Calculated properties

Th2Rh5Ge2 [P4/mmm] by r2SCAN meta-GGA => nearest neighbours (Rh–Ge) 2.39 Å, nearest neighbours (Rh–Rh) 2.97 Å, nearest neighbours (Th–Rh) 2.97 Å
BaNi<sub>4</sub>Sb<sub>2</sub> [R-3m] by r2SCAN meta-GGA => permittivity at 633 nm (ε1) -3.7, permittivity at 633 nm (ε2) 11
NaPb<sub>2</sub>LaSe<sub>4</sub> [P2/m] by r2SCAN shifted to the HSE06 gap with spin–orbit coupling => refractive index at 589 nm (at 49° from a) 3.50, refractive index at 589 nm (along b) 3.63, refractive index at 589 nm (at 30° from c) 3.84
FeAgGa [P4/nmm] by r2SCAN meta-GGA => net moment 0.80 μB/atom
Ni<sub>2</sub>GaAl [Fm-3m] by r2SCAN meta-GGA => energy of formation -0.52 eV/atom
CaMoN<sub>3</sub> [C2/m] by r2SCAN meta-GGA => electron mass (along b) 2.1 m_e, electron mass (at 9° from a) 2.2 m_e, electron mass (at 9° from the normal to the ab plane) 6.9 m_e
La<sub>3</sub>FeSb [Pm-3m] by r2SCAN+rVV10 => energy of formation -0.48 eV/atom
Li<sub>3</sub>Mn<sub>2</sub>TiSe<sub>6</sub> [C2/m] by r2SCAN meta-GGA => mean Bader basin volume (Li) 3.8 Å³, mean Bader basin volume (Mn) 11.6 Å³, mean Bader basin volume (Ti) 9.8 Å³, mean Bader basin volume (Se) 31.1 Å³
Zr2Ni3Al9 [C2/c] by r2SCAN meta-GGA => energy of formation -0.56 eV/atom
Ca<sub>2</sub>NiCu<sub>3</sub>Ge<sub>4</sub> [P-4m2] by r2SCAN meta-GGA => permittivity at 633 nm (ε1) -10, permittivity at 633 nm (ε2) 9.2
LaMgSi<sub>2</sub> [I4<sub>1</sub>/amd] by r2SCAN meta-GGA => interband ε2 (3 eV) 16, interband ε2 (5 eV) 8.0
Y2VO4(AsO4) [I-4m2] by r2SCAN meta-GGA => gap slope with pressure 9.4 meV/GPa, calculated gap slope with log volume -1.28 eV, calculated least direct gap slope with log volume -1.28 eV, hydrostatic bulk modulus 137 GPa
BiCuW<sub>2</sub>O<sub>8</sub> [P-1] by HSE06 hybrid DFT => calculated band gap 2.36 eV; vs observed: smallest direct gap 1.95 eV (triclinic, powder, UV-vis absorption)
BaLa<sub>7</sub>Mg<sub>5</sub>Nb<sub>3</sub>O<sub>24</sub> [Cm] by HSE06 hybrid DFT => calculated band gap 4.51 eV
C<sub>13</sub>H<sub>13</sub>ClN<sub>2</sub>O<sub>2</sub> [P2<sub>1</sub>] by r2SCAN+rVV10 => electrons per atom (filled shells, N 2p) 3.9, band centre from the valence band top (filled shells, N 2p) -5.80 eV, electrons per atom (filled shells, Cl 3p) 5.1, band centre from the valence band top (filled shells, Cl 3p) -3.23 eV
Ag<sub>3</sub>PO<sub>4</sub> (trisilver phosphate) [I-42m] by r2SCAN shifted to the HSE06 gap => calculated onset above band gap 0.72 eV, onset of direct absorption at 10 per μm 5.12 eV, direct absorption at 589 nm 0.00 per μm, efficiency of an ideal solar cell 0.5 μm thick by direct absorption 8.9 %